Computed values

FeAgO4 (I-4), +1.6% biaxial strain in the (100) plane
functional: PBEsol+DMFT
theoretical band gap: 0.0 eV

VAu3SSe3 (R3m, #160)
functional: DFT (PBEsol)
remark: doubtful
electron band mass: 0.49 m0

beta-niobium hemicarbide, at p = 9 GPa
functional: r2SCAN meta-GGA
volume change: -3.303 %

Ir2RbCs3Cl2Br10 (Pmm2, #25), at p = 4 GPa
functional: DFT-LDA
remark: doubtful: the smearing may have much effect on the result
net magnetic moment μ: 0.0 μ_B/atom

Al2LuLaO6 (Imm2, #44)
functional: r2SCAN+rVV10
theoretical band gap: 4.9 eV

Zn4Mg4S7Se (P3m1, #156), under biaxial strain of -1.5% in the (10-10) plane
functional: DFT (PBEsol)
V/N: 21 Å³/atom

AgCu7 (Fm-3m)
functional: r2SCAN meta-GGA
V/N: 12 Å³/atom

HfSn2S6 (P-31m)
functional: MACE-MPA-0+D3(BJ) (machine-learned potential)
isotropic shear modulus μ (Hill approximation): 24.64 GPa
VRH-averaged elastic modulus E: 63.04 GPa
single-crystal elastic constant C11: 130.8 GPa
single-crystal elastic constant C12: 46.40 GPa
single-crystal elastic constant C13: 20.96 GPa
single-crystal elastic constant C33: 49.48 GPa

Al2Zn2N2SO (Pm, #6)
functional: DFT (PBEsol)
remark: doubtful
direction-averaged optical dielectric constant: 5.484
long-wavelength refractive index n_∞ averaged over polarisation directions: 2.342

RuHfGe (Pnma, #62)
functional: r2SCAN meta-GGA
V/N: 16 Å³/atom

RhAgTl2Cl6 (Fm-3m, #225)
functional: OFR2
electron band mass: 0.44 m0

Al4CuTa5 (P4/mmm, #123)
functional: SevenNet-l3i5 (machine-learned potential)
remark: without LO-TO splitting
ω_max(Γ): 327 cm⁻¹

hafnium zirconate (HfZrO4) (I41/a, #88)
functional: SevenNet-0 (machine-learned potential)
ΔH_f: -3.4 eV atom⁻¹

CsY2TlS4 (P-6m2)
functional: r2SCAN meta-GGA
electron band mass: 0.77 m0

Zn2TlNaP2 (P-3m1, #164)
functional: DFT (PBEsol)
lowest zone-center optical phonon frequency (negative if imaginary): 40.56 cm⁻¹

AlMo4W2Ti (R-3m, #166), ordered R-3m structure with 100% unlike-atom pairs
functional: optB88-vdW
theoretical band gap: 0.0 eV

WCr6Si (Pm-3, #200)
functional: BEEF-vdW
ΔH_f: 0.0 eV atom⁻¹

Ni7Hf (P-6m2, #187), +1.2% shear deformation between [1-100] and [0001]
functional: DFT (PBEsol)
theoretical band gap: 0.0 eV

Co3Pd2 (R-3m), spins ferromagnetic
functional: DFT (PBEsol)
net magnetic moment μ: 1.2 μ_B/atom

Sb4TeSe3Cl4 (P3m1, #156)
functional: rVV10
lowest zone-center optical phonon frequency (negative if imaginary): 54.12 cm⁻¹

potassium tetrachloroplumbate(II) (K2PbCl4) (C2/m, #12), under biaxial strain of +0.8% in the (001) plane
functional: HSE06 hybrid DFT
V/N: 33 Å³/atom

InGaN2 (R-3m)
functional: HSE06 hybrid DFT
theoretical band gap: 1.8 eV
expt.: In0.5Ga0.5N (alloy, wurtzite, P63mc): band gap 1.75 eV (film, 295 K, optical absorption)

IrZrLiSi (F-43m, #216)
functional: DFT (PBEsol)
ΔH_f: -0.8 eV atom⁻¹

PbZn2Se4 (I-4, #82)
functional: r2SCAN meta-GGA
ΔH_f: -0.5 eV atom⁻¹